Calculated properties

crystal  space group  case  theory  remark  result  experiment
InAl₃P₂Sb₂  P4̄m2, #115  -  DFT (r2SCAN)  -  D_calc 3.993 g cm⁻³; nearest-neighbor distance averaged over all atoms 2.528 Å; a 4.193 Å; length of lattice vector c 11.86 Å; average nearest-neighbor distance at the 4-coordinate Al site 2.569 Å  -
titanium monoarsenide (TiAs)  P6̄m2, #187  biaxially strained by -1% in the (0001) plane  PBEsol+DMFT  -  largest screened d-shell local moment in the paramagnetic phase 0.331 Bohr magnetons; highest instantaneous on-site magnetic moment of the d electrons 1.629 Bohr magnetons; QP mass enhancement 1.278  -
GeSi₃  P4̄m2, #115  shear strain of +4.5% between the [100] and [001] directions  DFT (r2SCAN)  -  strain energy 10.38 meV atom⁻¹; σ_shear 3.579 GPa  -
Ta2NbRu  P4/mmm  -  DFT (LDA)  -  DOS within ~0.2 eV of EF 0.503 states/eV per atom; average Fermi velocity 5.704 10⁵ m/s  -
cubic inverse perovskite Ca₃GeO  -  -  DFT (r2SCAN)  -  mean atomic volume 21 A^3/atom  volume = 21.14 Å³/atom (diffraction)
Sc₂Si₄O₁₁  P1̄, #2  using the Al₂Si₄O₁₁ cell parameters  r²SCAN+rVV10  -  computed minimum direct energy gap 4.678 eV  -
In₃Ga₃Sb₂As₂P₂  Cm, #8  -  DFT (r2SCAN)  -  mean atomic volume 27 A^3/atom  -
Cs₄Au₂HCl  P2/m, #10  -  hybrid DFT (HSE06)  -  a 8.668 Å; lattice constant b 5.004 Å; length of lattice vector c 8.813 Å; D_calc 4.421 g cm⁻³; nearest-neighbor distance averaged over all atoms 3.484 Å; β (conventional cell) 109.1 deg  -
LuZnPO  R-3m  -  PET-OMat-S (machine-learned potential)  -  mean atomic volume 16 A^3/atom  -
MgPt2Al  P4/mmm  on the lattice of MgAu2Al  DFT (r2SCAN)  -  lowest zone-centre optic mode frequency (negative when imaginary) 59.82 cm^-1  -
In₆N₅As  P31m, #157  -  DFT (r2SCAN)  -  a 6.349 Å; length of lattice vector c 5.930 Å; D_calc 6.690 g cm⁻³; nearest-neighbor distance averaged over all atoms 2.199 Å  -
K2TeBr4I2  I4/m  +1.5% biaxial strain in the (001) plane  DFT (r2SCAN)  without LO-TO splitting  highest-frequency Γ mode without LO–TO splitting 175 cm^-1  -
Al₃P₂N  I4̄m2, #119  -  hybrid DFT (HSE06)  -  computed E_gap 1.7 eV  -
2H-barium nickel trioxide  P6₃/mmc, #194  -  HISS+SOC  -  lowest zone-centre optic mode frequency (negative when imaginary) 14.37 cm^-1  -
calcium wolframate (CaWO₄)  I4₁/a, #88  biaxially strained by +0.75% in the (001) plane  DFT (r2SCAN)  without LO-TO splitting  highest-frequency Γ mode without LO–TO splitting 922 cm^-1  unstrained CaWO4 (scheelite, I41/a): highest zone-centre phonon = 912 cm⁻¹ (single crystal, Raman, Ag mode)
Ca3MgO4  Cmmm  -1.6% uniaxial strain along [001]  DD-RSH-CAM  -  computed minimum direct energy gap 7.384 eV  -
Cu3Co4Ge2  P-3m1  -  MACE-MPA-0 (machine-learned potential)  -  lowest zone-centre optic mode frequency (negative when imaginary) 86.73 cm^-1  -
Hf₂TiN₂  R3̄m, #166  using the Hf₂ZrN₂ cell parameters  DFT-PBEsol  -  basal-plane resistivity due to electron-phonon scattering at 300 K 113.1 uOhm cm; phonon resistivity ρph parallel to c at T = 300 K 77.18 uOhm cm; electron-phonon coupling strength λ 0.544; electronic mean free path ℓ at 300 K 2.762 nm  -
In₂Ga₃AlSb₆  P3m1, #156  -  DFT (r2SCAN)  -  mean atomic volume 31 A^3/atom  -
Sn₂TeSe₄S₂  C2, #5  -  r²SCAN+D3(BJ)  -  average distance d_avg from S to the 3 nearest atoms 2.621 Å; average distance d_avg from Se to the 3 nearest atoms 2.739 Å  -
epsilon-FeSi  P213  -  DFT (r2SCAN)  without LO-TO splitting  highest-frequency Γ mode without LO–TO splitting 489 cm^-1  highest zone-centre phonon = 436 cm⁻¹ (cubic B20, Raman scattering)
In₂GaAlSb₄  I4̄, #82  -  DFT (LDA)  -  lowest zone-centre optic mode frequency (negative when imaginary) 45.77 cm^-1  -
ScPt₅Si  P4/mmm, #123  -  r²SCAN+SOC  -  DOS within ~0.2 eV of EF 0.342 states/eV per atom  -
Mg₃Zn₂Sn  P4/mmm, #123  -  hybrid DFT (HSE06)  -  mean atomic volume 20 A^3/atom  -
In₅P₃As₂  I4̄m2, #119  -  hybrid DFT (HSE06)  -  computed E_gap 0.9 eV  In5P3As2 (alloy, F-43m): band gap = 0.93 eV (film, 4 K, photoluminescence)
Mg₂TiGeO₆  C2/m, #12  -  DFT-PBEsol  -  polycrystalline transverse sound velocity 4.087 km s⁻¹; Debye temperature ΘD from the average sound velocity 643.8 K  -
Cs₂ScAlTe₄  C2, #5  biaxially strained by +1% in the (001) plane  DFT-PBEsol  without LO-TO splitting  highest-frequency Γ mode without LO–TO splitting 336 cm^-1  -
CdB₂SiO₆  R3̄, #148  -  DFT-PBEsol  -  mean atomic volume 9 A^3/atom  -
CdHfN₂  R3̄m, #166  biaxially strained by +0.8% in the (0001) plane  WC  -  strain energy 2.161 meV atom⁻¹; mean in-plane normal stress in the tension-positive convention 3.414 GPa  -
Hf₄NbVC₆  C2/m, #12  -  PET-OMat-S (machine-learned potential)  -  K0 245 GPa  -
infinite-layer SrCuO₂  -  biaxially strained by -0.8% in the (001) plane  DFT-PBEsol  without LO-TO splitting  highest-frequency Γ mode without LO–TO splitting 550 cm^-1  unstrained SrCuO2 (Cmcm): highest zone-centre phonon = 580 cm⁻¹ (single crystal, polarized far-infrared reflectivity fit)
Cs₂Sn₂Br₂Cl₃I  Amm2, #38  -  hybrid DFT (HSE06)  -  conduction-band effective mass 0.22 m_0  -